{"compound": "beta-Sn3N4", "method": "DFT-PBE", "remark": "doubtful: the gap is so narrow that the bands may be inverted", "electron effective mass m* [m_e]": 0.10}
{"compound": "Cr2Te3", "space_group": "R-3", "system": "+1.2% uniaxial strain along [0001]", "method": "DFT (LDA)", "remark": "doubtful", "D(E) averaged from about 0.2 eV below to about 0.2 eV above EF [states/eV per atom]": 0.443, "near-EF spin polarization [%]": 17.16}
{"compound": "CdMgZn2Te4", "space_group": "Pmm2", "system": "under uniaxial strain of +3% in the [010] direction", "method": "DFT-PBE", "distance from cadmium to the furthest atom in its first coordination sphere [angstrom]": 2.863, "⟨ε⊥⟩ [%]": -0.881}
{"compound": "CoNi2Cu2", "space_group": "R3m", "method": "DFT (r2SCAN)", "calculated electronic band gap [eV]": 0.00}
{"compound": "Mn2NiCu", "space_group": "R3m", "method": "PET-OMat-S (machine-learned potential)", "min. optical phonon freq. at Γ (imag. as negative) [cm^-1]": 97.61}
{"compound": "MgHgZnTe3", "space_group": "Imm2", "system": "+2% uniaxial strain along [010]", "method": "PET-OMAD-S (machine-learned potential)", "average volume per atom [Å3/atom]": 32.1}
{"compound": "WTiO4", "space_group": "Cmmm", "system": "at a pressure of 2 GPa", "method": "DFT-PBEsol", "a-axis length [angstrom]": 6.606, "lattice constant b [angstrom]": 6.832, "length of lattice vector c [angstrom]": 2.827, "density ρ [g/cm^3]": 7.696, "average nearest-neighbor distance [angstrom]": 1.962, "d_min(W–first shell) [angstrom]": 1.948}
{"compound": "TaP", "space_group": "Fm-3m", "method": "optB88-vdW", "calculated electronic band gap [eV]": 0.00, "lab value": "TaP (I41md): band gap = 0 eV (metallic, no gap)"}
{"compound": "BiSbCl6", "system": "nanosheet", "method": "hybrid DFT (HSE06)", "calculated electronic band gap [eV]": 3.70}
{"compound": "Al2SiO5", "space_group": "C2/c", "method": "DFT (r2SCAN)", "average volume per atom [Å3/atom]": 8.4, "lab value": "Al2SiO5 (P-1): volume = 9.14 Å³/atom (diffraction)"}
{"compound": "BiSbTe3", "space_group": "R3m", "method": "hybrid DFT (HSE06)", "calculated minimum direct band gap [eV]": 0.332}
{"compound": "eta2-AlCu", "space_group": "C2/m", "system": "+1% biaxial strain in the (001) plane", "method": "DFT (r2SCAN)", "D(E) averaged from about 0.2 eV below to about 0.2 eV above EF [states/eV per atom]": 0.192, "energy relative to the unstrained structure [meV atom⁻¹]": 1.814, "mean in-plane stress (negative in compression) [GPa]": 2.274}
{"compound": "SrCaHf2O6", "space_group": "P4/mmm", "method": "DFT (LDA)", "electron effective mass m* [m_e]": 0.47}
{"compound": "Pb2ZrSnO6", "space_group": "Fm-3m", "method": "vdW-DF-C09", "remark": "doubtful", "hole conductivity effective mass (directional harmonic mean) [m_e]": 1.575}
{"compound": "SnSi5C4Ge2", "space_group": "Cm", "system": "(010) in-plane biaxial strain of +0.75%", "method": "DFT (r2SCAN)", "average volume per atom [Å3/atom]": 14.5}
{"compound": "CoNi3Ge2Si2", "space_group": "Pmm2", "system": "under uniaxial strain of -1.2% in the [010] direction", "method": "PET-OMat-S (machine-learned potential)", "remark": "doubtful", "energy relative to the unstrained structure [meV atom⁻¹]": 0.121, "uniaxial stress (tension positive) [GPa]": -0.249}
{"compound": "ScSb3Se4Te2", "space_group": "R3m", "method": "MACE-MPA-0+D3(BJ) (machine-learned potential)", "polycrystalline shear modulus in the Voigt-Reuss-Hill approximation [GPa]": 17.01, "E_VRH [GPa]": 43.24}
{"compound": "delafossite CuTaN2", "space_group": "R-3m", "system": "+1.2% biaxial strain in the (0001) plane", "method": "DFT (r2SCAN)", "average volume per atom [Å3/atom]": 12.6, "lab value": "unstrained CuTaN2 (R-3m): volume = 12.38 Å³/atom (293 K, diffraction)"}
{"compound": "TiSi", "space_group": "Cmmm", "system": "sheared by +2.25% between the [010] and [001] axes", "method": "DFT-PBE", "D(E) averaged from about 0.2 eV below to about 0.2 eV above EF [states/eV per atom]": 0.554, "average Fermi velocity [10⁵ m/s]": 4.425}
{"compound": "WMoN2", "space_group": "Pmm2", "system": "under uniaxial strain of +1.5% in the [100] direction", "method": "DFT (r2SCAN)", "a-axis length [angstrom]": 2.903, "lattice constant b [angstrom]": 2.858, "length of lattice vector c [angstrom]": 4.955, "density ρ [g/cm^3]": 12.43, "average nearest-neighbor distance [angstrom]": 2.173, "d_min(Mo–first shell) [angstrom]": 2.193}
{"compound": "SnHf3O8", "space_group": "Immm", "system": "keeping the SnGe3O8 lattice", "method": "HSE06@PBE", "calculated electronic band gap [eV]": 5.66}
{"compound": "HfCo6Ge6", "space_group": "P6/mmm", "system": "under uniaxial strain of -2% in the [11-20] direction", "method": "DFT-PBE", "D(E) averaged from about 0.4 eV below to about 0.4 eV above EF [states/eV per atom]": 0.675}
{"compound": "PtCoNiSi6", "space_group": "I4mm", "method": "DFT (LDA)", "D(E) averaged from about 0.2 eV below to about 0.2 eV above EF [states/eV per atom]": 0.182}
{"compound": "In4Se3S", "space_group": "Cm", "system": "(100) in-plane biaxial strain of -1.5%", "method": "PBE+D3(BJ)", "distance from selenium to the furthest atom in its first coordination sphere [angstrom]": 2.652, "out-of-plane strain ε⊥ for the (100) orientation [%]": 1.168}